According to r2SCANh, perovskite MnCaO₃ [Pnma] has an average volume per atom of 10.2 A^3/atom.
At the r2SCAN+rVV10 level, Bi₃In [Pm3̄m] shows an average volume per atom of 30.0 A^3/atom.
According to r2SCAN meta-GGA, LiCoCu2 [P-6m2] has an average volume per atom of 11.6 A^3/atom.
At the r2SCAN meta-GGA level, AgLaCaSeS₂ [R3m] shows an average volume per atom of 26.2 A^3/atom.
At the HSE06 hybrid DFT level, wurtzite ZnS [P63mc] shows an average volume per atom of 20.0 A^3/atom. Experiment gives it a volume of 19.81 Å³/atom (diffraction).
At the r2SCAN meta-GGA level, AlCo₄Ta₄Ge₃ [P4̄3m] shows an average volume per atom of 15.3 A^3/atom.
According to HSE06 hybrid DFT, SnZrO₃ [R3̄] has an average volume per atom of 19.6 A^3/atom.
At the rev-vdW-DF2 level, PtRb₆Ge₂O₂S₆ [P1̄] shows an average volume per atom of 26.4 A^3/atom.
At the r2SCAN meta-GGA level, Sc4C3 [I-43d] shows an average volume per atom of 13.3 A^3/atom.
At the r2SCAN meta-GGA level, CsCl-type MgRh [Pm-3m] shows an average volume per atom of 14.8 A^3/atom. When MgRh (Pm-3m) is measured, the volume is 14.88 Å³/atom (diffraction).
According to r2SCAN+rVV10, Al₂O₂Se [Cmc2₁] has an average volume per atom of 15.3 A^3/atom.
At the r2SCAN+rVV10 level, YSbCl₆ [R3̄] shows an average volume per atom of 27.1 A^3/atom.